1. Ta2Pd3Se8 (Pbam): r²SCAN average volume per atom 23.5 A^3/atom
2. hexagonal GaHf<sub>2</sub>C (P6<sub>3</sub>/mmc): r2SCAN+rVV10 average volume per atom 16.1 A^3/atom
3. orthorhombic Sc<sub>2</sub>SeS<sub>2</sub> (Immm): HSE average volume per atom 22.8 A^3/atom
4. orthorhombic Ga<sub>3</sub>Co<sub>13</sub> (Amm2): r²SCAN average volume per atom 11.3 A^3/atom
5. shandite Sn<sub>2</sub>Rh<sub>3</sub>S<sub>2</sub>, spin-paired calculation: r²SCAN average volume per atom 17.8 A^3/atom
6. monoclinic Y<sub>2</sub>CaTe<sub>4</sub> (P2/m): r²SCAN average volume per atom 34.9 A^3/atom
7. ZrCuSiAs-type ZnLaAsO (P4/nmm): r2SCANh average volume per atom 19.0 A^3/atom
8. L12 niobium trialuminide: r²SCAN average volume per atom 15.7 A^3/atom
9. monoclinic ordered AgAlTe<sub>1.5</sub>S<sub>0.5</sub> (C2): r2SCAN+rVV10 average volume per atom 27.6 A^3/atom
10. monoclinic Nd<sub>2</sub>PbSi<sub>2</sub>Se<sub>8</sub> (C2/c): r2SCAN+rVV10 average volume per atom 26.7 A^3/atom
11. hexagonal Ba<sub>3</sub>Ti<sub>3</sub>O<sub>12</sub>B<sub>2</sub> (P-62m): r²SCAN average volume per atom 12.8 A^3/atom [expt.: volume 13.03 Å³/atom (diffraction)]
12. CuSbS (Pnma): HSE average volume per atom 22.9 A^3/atom